[DFT-PBEsol] CrRu2Co in P4/mmm, neutral Cr vacancy, 32-atom cell: density of states within about 0.4 eV of the Fermi level = 1.192 states/eV per atom, largest spin moment on one atom = 0.000 μB
[TM] NiPtBi2O8 in No. 10, Sb at the Bi position (Sb_Bi), 1 out of 4: density of states within about 0.4 eV of the Fermi level = 0.189 states/eV per atom, spin polarisation near the Fermi level = -2.08 %, net spin moment of the cell = 3.778 μB, largest spin moment on one atom = 1.514 μB
[DFT-HSE06] Ag3Br2Cl3 in Cm: density of states within about 0.4 eV of the Fermi level = 0.257 states/eV per atom
[DFT-r2SCAN] Hf3CrAl2C2 in P3m1, neutral Al vacancy (12-fold site), 32-atom cell: density of states within about 0.4 eV of the Fermi level = 0.385 states/eV per atom, largest spin moment on one atom = 2.153 μB
[WC] MgScAu4Al2 in No. 166, neutral vacant Au site (Va_Au) (next to 4 Al, 6 Au, 1 Mg and 3 Sc), 32 atoms/cell: density of states within about 0.4 eV of the Fermi level = 0.377 states/eV per atom
[DFT-PBEsol] ordered Nb0.75Ta0.25 in No. 69: density of states within about 0.4 eV of the Fermi level = 1.379 states/eV per atom
[AM05] W2RuPt in I4/mmm, neutral Pt vacancy, 32-atom cell: density of states within about 0.4 eV of the Fermi level = 0.599 states/eV per atom
[DFT-PBEsol] Ta3B2 in P4/mbm, Sb substituting for Ta (12-fold site), 1 in 18: density of states within about 0.4 eV of the Fermi level = 0.294 states/eV per atom
[DFT-PBEsol] SmCoIn5 in No. 123, neutral vacant Co site (Va_Co), 28 atoms/cell (remark: not the ground state): density of states within about 0.4 eV of the Fermi level = 1.527 states/eV per atom, spin polarisation near the Fermi level = 71.52 %, net spin moment of the cell = 23.33 μB, largest spin moment on one atom = 5.609 μB
[vdW-DF3-opt2] Cu2HgGeSe2Te2 in No. 5: density of states within about 0.4 eV of the Fermi level = 0.165 states/eV per atom
[DFT (LDA)] ScNi2In in Fm-3m, Lu substituting for Sc, 1 in 8: density of states within about 0.4 eV of the Fermi level = 0.678 states/eV per atom
[DFT-PBEsol] BaAg2Sn3 in P6/mmm, neutral Ag vacancy, 36-atom cell: density of states within about 0.4 eV of the Fermi level = 0.395 states/eV per atom
[DFT (LDA)] Mg5Pt6Ni in No. 71: density of states within about 0.4 eV of the Fermi level = 0.512 states/eV per atom
[DFT-HSE06] Sc3HfC2S2 in No. 156, neutral antisite Hf on the S sublattice (Hf_S) (next to 3 Hf and 3 Sc), 32 atoms/cell: density of states within about 0.4 eV of the Fermi level = 0.220 states/eV per atom
[HSE12s] TiPt8 in No. 139, Li at the Pt position (Li_Pt) (next to 11 Pt and 1 Ti), 6.25% Li doping: density of states within about 0.4 eV of the Fermi level = 0.539 states/eV per atom
[DFT-r2SCAN] Fr2KCdF6 in I4/m, neutral F vacancy (site 1 of 2), 30-atom cell (remark: doubtful: a label or description may not fit the structure that was computed): density of states within about 0.4 eV of the Fermi level = 0.523 states/eV per atom
[HSEsol] ZrMn6Ge6 in P6/mmm (remark: doubtful: the cell isn't fully relaxed): density of states within about 0.4 eV of the Fermi level = 0.492 states/eV per atom, spin polarisation near the Fermi level = -24.19 %, largest spin moment on one atom = 3.284 μB; vs experiment: ordered moment = 2.15 μB (for Mn, 2 K, neutron powder diffraction)
[GAM] ordered In0.5Ga1.5NSb in No. 5, Cd at the In position (Cd_In), 1 out of 4: density of states within about 0.4 eV of the Fermi level = 0.201 states/eV per atom
[rev-vdW-DF2] V3Te2Se4 in No. 8: density of states within about 0.4 eV of the Fermi level = 0.611 states/eV per atom, energy of mixing from VTe2 and VSe2 in the C2/m structure = -3.540 meV/atom
[DFT-PBEsol] Ag2InSnTe4 in I-42m, Pb substituting for Ag, 1 in 8: density of states within about 0.4 eV of the Fermi level = 0.285 states/eV per atom
[r2SCAN+rVV10] Fe2Si (diiron silicide) in No. 164, Sb at the Si position (Sb_Si), 16.7% Sb doping: density of states within about 0.4 eV of the Fermi level = 0.630 states/eV per atom, spin polarisation near the Fermi level = -39.08 %, net spin moment of the cell = 25.59 μB, largest spin moment on one atom = 2.839 μB
[rMS-RPBEl] Ti5As2S in No. 55: density of states within about 0.4 eV of the Fermi level = 0.697 states/eV per atom
[DFT-PBEsol] rhombohedral barium bismuth oxide in No. 148, Mg at the Bi position (Mg_Bi) (site 1 of 2), 25% Mg doping: density of states within about 0.4 eV of the Fermi level = 0.052 states/eV per atom
[HSEsol] Ir3Ni4 in No. 139, Pt at the Ir position (Pt_Ir) (next to 8 Ir and 4 Ni), 1 out of 15: density of states within about 0.4 eV of the Fermi level = 0.760 states/eV per atom